When Al3GaPAs2Sb in Cm, monoclinic is calculated with HSEsol, the calculated band gap is 1.40 eV.
We ran PBE0 on a 4H-ZnS(11-20) slab in P63mc, hexagonal (thickness t = 5.7 Å) and found that its calculated band gap is 4.60 eV. In the lab, bulk ZnS (4H, P63mc) shows a band gap of 3.85 eV.
We ran vdW-DF-cx on LaYSc2O6 (lanthanum yttrium scandium oxide) in I-42m, tetragonal and found that its calculated band gap is 3.25 eV.
When a 2D slab of LiO4I in I41/a, tetragonal (2-layer stack) is calculated with PBE0@PBE, the calculated band gap is 4.77 eV.
When a (100) slab of CuAlO2 (copper aluminum oxide) in Pna21, orthorhombic (thickness t = 13.0 Å) is calculated with PBEsol+U, the calculated band gap is 1.10 eV.
When a sheet of 3R-NbSe2 in R3m (2 layers) is calculated with rev-vdW-DF2, the calculated band gap is 0.00 eV. When bulk NbSe2 (P63/mmc) is measured, the band gap is 0 eV (a metal, no gap).
When graphite (C) in P63/mmc, hexagonal is calculated with LAK, the calculated band gap is 0.00 eV. Measurements on it find a band gap of 0.0 eV (graphite, 0 K).
When an ilmenite-type LiNbO3(10-11) slab (thickness t = 4.3 Å) is calculated with HSE06@PBE, the calculated band gap is 5.02 eV. Experimentally, bulk LiNbO3 (R3c) has a band gap of 4.0 eV (approximate).